rev-vdW-DF2 run on Ta3Sb [Pm-3m] finished: volume per atom = 18 Å^3/atom; vs experiment: Ta3Sb (Pm-3n): volume 18.24 Å³/atom (diffraction)
PBEsol run on HgCuInSiS4 [I-4], at the lattice parameters of AgCuHgSiS4 (remark: without LO-TO splitting) finished: highest phonon wavenumber at q = 0 (without LO–TO splitting) = 523 cm^-1
HSE06 run on Ga3Sr [R-3m] finished: DOS near E_F (about ±0.2 eV) = 0.286 states/eV per atom, mean Fermi velocity ⟨v_F⟩ = 8.220 10⁵ m/s
PET-MAD-S 1.6 (machine-learned potential) run on Al8AuPt3 [Pm-3m] finished: volume per atom = 17 Å^3/atom
PBEsol run on Li5VO5 [C2/m] (remark: doubtful) finished: hole conductivity effective mass (directional harmonic mean) = 1.466 m0
r2SCAN run on Ca2CuZn3 [R-3m] finished: ΔE_f = -0.2 eV/atom
r2SCAN run on BaTiN2 [I-42d], at 10 GPa finished: lowest Γ-point phonon frequency excluding acoustic modes (imaginary reported as negative) = 86.70 cm^-1, mean electronic dielectric constant ε_∞ = 7.173, static refractive index n(0) averaged over directions = 2.678, optical birefringence (extraordinary minus ordinary) = -0.199
r2SCAN run on CdCu2SiSe2Te2 [C2] finished: volume per atom = 25 Å^3/atom